Calculated properties

KNi₂O₄ in #11 by r2SCAN+U => energy of formation -1.16 eV per atom
RbCoO₂ in #33 by r²SCAN => volume 16.4 Å³ per atom
LiGaSn₂P₄ in #82 by HSE06 => energy of formation -0.29 eV per atom
Ru₂O₅ in #15, double counting: following, bands: r2scan, kelvin: 600 by r2SCAN+DMFT at 600 K, paramagnetic => paramagnet's gap by DMFT 0.0 eV, mass enhancement by DMFT 1.28, electronic heat capacity coefficient γ by DMFT, per formula unit 10.3 mJ/(mol K²), paramagnet's largest lasting local moment along one axis by DMFT 0.30 μB, largest instantaneous local moment along one axis by DMFT 1.68 μB
IrMoO₅ in #14 by r2SCAN+rVV10 => density 7.76 g/cm³, energy above competing phases 50 meV/atom, cohesive energy 5.55 eV/atom, states at Fermi level 0.29 per eV per atom
Ti4Nb2Mn6In in R-3m by r²SCAN => volume 15.8 Å³ per atom
Hg3P2 in R-3m by r2SCAN+rVV10 => shear modulus 5 GPa, Young's modulus 14 GPa
MnPoO₃ in #73 by r2SCAN+U => calculated least direct gap 1.87 eV
CuHfWS₄ in #44 by r²SCAN => energy of formation -1.04 eV per atom
Hf4S5 in I4/m by r2SCAN+rVV10 => volume 18.0 Å³ per atom
CoNiGe in #194, (101̄2)-oriented surface by r²SCAN => work function 4.73 eV
AlN in #136 by r²SCAN => bulk modulus 199 GPa [experiment: AlN (wurtzite, P63mc): bulk modulus = 207.9 GPa]
LuCo2Tl in Pmma by PBEsol (remark: the magnetic order is undecided) => net moment 0.57 μB per atom
Ba₂Ru₂ZnSb₄ in #129 by r²SCAN => net moment 0.00 μB per atom
Pt₂In₂Te₅ in #164 by r2SCAN+rVV10 => density 8.27 g/cm³, energy above competing phases 39 meV/atom, cohesive energy 3.76 eV/atom, states at Fermi level 0.21 per eV per atom
Fe₂NbSb in #156 by r2SCAN+rVV10 (remark: the magnetic order is undecided) => largest atomic moment 2.85 μB, magnetisation 0.49 T, size of the spin polarisation at Fermi level 63 %, lead of parallel spins over the best other order 0.0 meV per magnetic atom
Sr₃HfO₅ in #62 by r²SCAN => energy of formation -3.31 eV per atom
TiPdAu₃ in #8 by r²SCAN => volume 16.3 Å³ per atom
CrTaN₂ in #166 by r²SCAN => density 11.04 g/cm³, energy above competing phases 237 meV/atom, cohesive energy 6.13 eV/atom, states at Fermi level 0.39 per eV per atom
In₂BiSe in #99, no spin by r2SCAN+rVV10 => volume 27.7 Å³ per atom
tetragonal LaBiOS₂ by HSE06 => calculated band gap 1.24 eV [experiment: optical gap = 1.0 eV (from a Tauc plot that assumes a direct transition, at an unstated temperature, by diffuse reflectance, on a powder)]
Li₃Fe₂O₅ in #8 by r2SCAN+U => largest atomic moment 3.86 μB, magnetisation 0.00 T, lead of parallel spins over the best other order -107 meV per magnetic atom
MgMnPd₂ in #51 by r²SCAN => bulk modulus 117 GPa
CoHfO3 in Pnma by r2SCAN+U => largest atomic moment 2.53 μB, magnetisation 0.00 T, lead of parallel spins over the best other order -30 meV per magnetic atom
Zn₂GeO₃ in #4 by r²SCAN => net moment 0.00 μB per atom
Ti₂MoFe₆ in #141, (100)-oriented surface by r²SCAN => surface energy 2.63 J/m²
W₂MnB₂ in #127 by r²SCAN => net moment 0.00 μB per atom
Fe₇Al in #229 by r²SCAN => energy of formation -0.10 eV per atom
AgCrVO₄ in #62 by r2SCAN+U => energy of formation -1.91 eV per atom
BaZnW2Te6 in P1 by r²SCAN => density 6.88 g/cm³, energy above competing phases 98 meV/atom, cohesive energy 3.82 eV/atom, states at Fermi level 0.15 per eV per atom
CuNiO2 in I41/amd by r2SCAN+U => volume 9.5 Å³ per atom
BiCuSe₂ in #156 by the RPA on formation and cohesion (on r2SCAN's orbitals) => formation energy by the RPA -0.32 eV per atom, cohesive energy by the RPA 2.95 eV per atom [experiment: BiCuSe2 (phase not stated): formation enthalpy = -105.9 kJ/mol (298 K, EMF)]